Computed values

formula & space group & theory & result & expt. \\
\hline
PdBF$_5$ & P4/n & r2SCAN & pressure derivative of the band gap -20.3 meV/GPa; theoretical V(dE_g/dV) 0.73 eV; theoretical hydrostatic deformation potential of the lowest direct gap (dE/d ln V) 0.70 eV; logarithmic volume derivative of the magnetic moment 0.02; modulus of hydrostatic compression 36.0 GPa & - \\
FeTeCl$_7$ & P1 & r2SCAN+U+rVV10 & pressure derivative of the band gap -148 meV/GPa; theoretical V(dE_g/dV) 1.73 eV; theoretical hydrostatic deformation potential of the lowest direct gap (dE/d ln V) 1.44 eV; logarithmic volume derivative of the magnetic moment 0.03; modulus of hydrostatic compression 11.7 GPa & - \\
ordered Cd$_{0.5}$Zn$_{0.5}$Te$_{0.5}$Se$_{0.5}$ & I2$_1$2$_1$2$_1$ & r2SCAN+rVV10 & pressure derivative of the band gap 48.9 meV/GPa; theoretical V(dE_g/dV) -2.60 eV; theoretical hydrostatic deformation potential of the lowest direct gap (dE/d ln V) -2.60 eV; modulus of hydrostatic compression 53.1 GPa & - \\
CsC2N2I3 & Pmmn & r2SCAN+rVV10 & pressure derivative of the band gap 13.5 meV/GPa; theoretical V(dE_g/dV) -0.14 eV; theoretical hydrostatic deformation potential of the lowest direct gap (dE/d ln V) -0.88 eV; modulus of hydrostatic compression 10.4 GPa & - \\
Cd(OH)Cl & P63mc & r2SCAN+rVV10 & pressure derivative of the band gap 39.7 meV/GPa; theoretical V(dE_g/dV) -1.87 eV; theoretical hydrostatic deformation potential of the lowest direct gap (dE/d ln V) -1.87 eV; modulus of hydrostatic compression 47.1 GPa & - \\
cubic rubidium hexabromostannate & - & r2SCAN+rVV10 & pressure derivative of the band gap -128 meV/GPa; theoretical V(dE_g/dV) 2.18 eV; theoretical hydrostatic deformation potential of the lowest direct gap (dE/d ln V) 2.18 eV; modulus of hydrostatic compression 17.0 GPa & bulk modulus = 13.3 GPa (Brillouin scattering / ultrasonics) \\
phenacite-type germanium nitride & - & r2SCAN & pressure derivative of the band gap 57.3 meV/GPa; theoretical V(dE_g/dV) -11.4 eV; theoretical hydrostatic deformation potential of the lowest direct gap (dE/d ln V) -11.4 eV; modulus of hydrostatic compression 199 GPa & bulk modulus = 218 GPa (β) \\
CaMgNiF6 & P-31c & r2SCAN+U & pressure derivative of the band gap 9.4 meV/GPa; theoretical V(dE_g/dV) -0.78 eV; theoretical hydrostatic deformation potential of the lowest direct gap (dE/d ln V) -0.78 eV; logarithmic volume derivative of the magnetic moment -0.01; modulus of hydrostatic compression 82.9 GPa & - \\
C$_{22}$H$_{28}$MnN$_4$O$_6$ & P$\bar{1}$ & r2SCAN+rVV10 & pressure derivative of the band gap -115 meV/GPa; theoretical V(dE_g/dV) 1.84 eV; theoretical hydrostatic deformation potential of the lowest direct gap (dE/d ln V) 1.76 eV; logarithmic volume derivative of the magnetic moment 0.00; modulus of hydrostatic compression 16.1 GPa & - \\
Co$_2$SeO$_3$F$_2$ & Pnma & r2SCAN+U & pressure derivative of the band gap -15.6 meV/GPa; theoretical V(dE_g/dV) 1.25 eV; theoretical hydrostatic deformation potential of the lowest direct gap (dE/d ln V) 1.32 eV; logarithmic volume derivative of the magnetic moment 0.04; modulus of hydrostatic compression 80.2 GPa & - \\
SrAg2GeO4 & I222 & r2SCAN & pressure derivative of the band gap -15.9 meV/GPa; theoretical V(dE_g/dV) 1.35 eV; theoretical hydrostatic deformation potential of the lowest direct gap (dE/d ln V) 0.94 eV; modulus of hydrostatic compression 84.6 GPa & - \\
In$_2$Ba$_3$TeO$_9$ & Immm & r2SCAN & pressure derivative of the band gap 41.2 meV/GPa; theoretical V(dE_g/dV) -5.53 eV; theoretical hydrostatic deformation potential of the lowest direct gap (dE/d ln V) -5.53 eV; modulus of hydrostatic compression 134 GPa & - \\
BaFe$_2$P$_2$O$_7$F$_2$ & Pmmn & r2SCAN+U & pressure derivative of the band gap 1.8 meV/GPa; theoretical V(dE_g/dV) -0.15 eV; theoretical hydrostatic deformation potential of the lowest direct gap (dE/d ln V) -0.16 eV; logarithmic volume derivative of the magnetic moment 0.00; modulus of hydrostatic compression 82.1 GPa & - \\
Sn$_2$Co$_2$BaO$_7$ & C2/m & r2SCAN+U & pressure derivative of the band gap 38.5 meV/GPa; theoretical V(dE_g/dV) -6.17 eV; theoretical hydrostatic deformation potential of the lowest direct gap (dE/d ln V) -6.17 eV; logarithmic volume derivative of the magnetic moment 0.10; modulus of hydrostatic compression 160 GPa & - \\
CaGeTe$_2$ & Pm & r2SCAN+rVV10 & pressure derivative of the band gap -43.6 meV/GPa; theoretical V(dE_g/dV) 1.50 eV; theoretical hydrostatic deformation potential of the lowest direct gap (dE/d ln V) 1.13 eV; modulus of hydrostatic compression 34.5 GPa & - \\
SnCa$_3$S$_4$ & P4/mmm & r2SCAN & pressure derivative of the band gap -58.2 meV/GPa; theoretical V(dE_g/dV) 3.52 eV; theoretical hydrostatic deformation potential of the lowest direct gap (dE/d ln V) 3.49 eV; modulus of hydrostatic compression 60.6 GPa & - \\